Compound; Space group; System; Functional; Remark; Result; measured
ZrSnS3Se; Cm; sheet, 2 layers; HSE06+D3; doubtful; electron affinity 6.0 eV; -
Mg2Cd3SSe4; R3m, No. 160; -; PBEsol; -; lowest optical phonon at the zone centre (negative if imaginary) 24.76 cm⁻¹; -
Sr3Pd7Ag2; C2/m, No. 12; Ag-site Ni (Ni_Ag), 1 in every 6 substituted; r2SCAN; -; "density of states within about 0.4 eV of the Fermi level 0.399 states/eV per atom; spin polarisation near the Fermi level -10.93 %; net spin moment of the cell 1.1 μB; largest spin moment on one atom 0.858 μB"; -
NaBeP; P63/mmc; (11-20) surface, 5.5 Å film; PBEsol; -; ionization potential 4.6 eV; -
Mg2Au3Bi; P4/mmm, No. 123; -; r2SCAN+SOC; -; density of states within about 0.2 eV of the Fermi level 0.386 states/eV per atom; -
(100)-oriented CaNi4Sb2 surface; P4_2/mnm, No. 136; 7.5 Å thick; r2SCAN; -; work function 4.3 eV; -
ilmenite-type ZnGeO3; R-3; Se substituting for Zn, 1 in 8; r2SCAN; -; substitution energy 5.7 eV; -
(110)-oriented Co4ZnGa3 surface; P4/mmm, No. 123; 8.0 Å thick; HISS; -; "density of states within about 0.2 eV of the Fermi level 0.184 states/eV per atom; spin polarisation near the Fermi level 28.07 %; largest spin moment on one atom 1.801 μB"; -
HfPt3Se8; C2/m; -; rVV10; -; volume 24 Å³/atom; -
Cd3Hg2S4Te; Imm2, No. 44; neutral Li interstitial defect (Li_i), supercell size: 30 atoms, reference: pure elements; r2SCAN; -; formation energy -0.6 eV; -
NiPS; Pca21; (010) surface, 11.0 Å film; PBEsol+DMFT; -; "largest lasting moment of a d shell in the paramagnet 0.118 μB; largest instantaneous moment of a d shell 1.068 μB; mass enhancement of the quasiparticles 1.217"; -
(110)-oriented BaLa2Zn3 surface; P4/mmm, No. 123; 5.3 Å thick; r2SCAN+SOC; doubtful; density of states within about 0.2 eV of the Fermi level 1.117 states/eV per atom; -
Y2Al; Pnma; (001) surface, 18.7 Å film; WC; -; density of states within about 0.2 eV of the Fermi level 1.031 states/eV per atom; -
(10-10)-oriented Ag5Se surface; P-62m, No. 189; 4.4 Å thick; HSE06; -; density of states within about 0.2 eV of the Fermi level 0.338 states/eV per atom; -
Mg2CdHgTe2Se2; P1, No. 1; -; PET-OMAD-S (machine-learned potential); -; "shear modulus (Hill average) 12.02 GPa; Young's modulus (Hill average) 32.91 GPa; highest zone-centre vibration of the computed cell 279.8 cm⁻¹; energy of mixing from Mg2CdHgTe4 and Mg2CdHgSe4 in the I-4 structure 5.931 meV/atom; Poisson's ratio (Hill average) 0.369; longitudinal speed of sound in a polycrystal 3.311 km/s"; -
BaPd4B; Pnma; Au substituting for Pd (11-fold site), 1 in 16; PET-OMat-S (machine-learned potential); -; substitution energy 0.1 eV; -
(100)-oriented TiNi2Cu surface; Pmmn, No. 59; 6.3 Å thick; AM05; doubtful: it includes the strain energy of another functional's geometry; surface energy 2.3 J/m2; -
CsCuF3; I4/mcm; (100) surface, 12.9 Å film; r2SCAN; -; work function 5.7 eV; -
Ca3Ni2Ga3; C2/m; (010) surface, 8.2 Å film; r2SCAN; -; "mean distance to the nearest neighbour 2.615 Å; distance between the film's outermost nuclei 8.202 Å; shortest distance between two atoms 2.349 Å"; -
Ni2CuIn2; P-3m1, No. 164; Cu-site Mn (Mn_Cu), 1 in every 6 substituted; HSE06; -; substitution energy -0.6 eV; -
(001)-oriented Ag4Al7 surface; C2/m, No. 12; 19.7 Å thick; BEEF-vdW; -; work function 4.5 eV; -
Sr3AgIn; -; slab model of the (001) surface, film thickness ca. 11 Å, Miller indices {110} in the underlying tetragonal lattice, Ga substitution at the outermost In positions; HISS; doubtful; density of states within about 0.2 eV of the Fermi level 0.718 states/eV per atom; -
Cs2NaTbCl6; Fm-3m; Br substituting for Cl, 1 in 18; HSEsol; doubtful; calculated widest gap near the Fermi level 5.922 eV; Cs2NaTbCl6 (Fm-3m): optical gap 5.08 eV (nanostructure, UV-vis absorption)
CaNi4AsP2; P4/mmm, No. 123; P-site Se (Se_P), 1 in every 8 substituted; PBEsol; -; density of states within about 0.4 eV of the Fermi level 0.608 states/eV per atom; -
(001)-oriented Pt4Cu5Ge surface; P-1, No. 2; 11.5 Å thick; PET-OMat-S (machine-learned potential); -; surface energy 1.7 J/m2; -
Zn3Cd2S4Se; P1, No. 1; -; PBEsol; -; "energy of mixing from Cd5S4Se and Zn5S4Se in the I-4 structure 6.349 meV/atom; hole mass (harmonic mean over directions) 0.298 m_e"; -
WAlO4; Cmmm, No. 65; W-site In (In_W), 1 in every 4 substituted; AM05; doubtful: a missing or small moment may come from starting with too little spin, or none; density of states within about 0.4 eV of the Fermi level 0.129 states/eV per atom; -
Pd7Au2; C2/m, No. 12; -; PET-OMAD-S (machine-learned potential); -; elastic Debye temperature 227.6 K; -
Gd5Se2O10Br3; C2/m, No. 12; Se-site In (In_Se), 1 in every 4 substituted; PET-OMat-S (machine-learned potential); -; substitution energy -0.1 eV; -
CsK2ScP2O8; P-3m1; Sr substituting for K, 1 in 4; r2SCAN; -; substitution energy 0.9 eV; -
CuAl2-type iron digermanide; -; -; PBEsol+DMFT; -; "largest lasting moment of a d shell in the paramagnet 0.919 μB; largest instantaneous moment of a d shell 1.891 μB"; -
(100)-oriented WRuNi2 surface; I-4m2, No. 119; 3.7 Å thick; PBEsol; -; density of states within about 0.2 eV of the Fermi level 1.342 states/eV per atom; -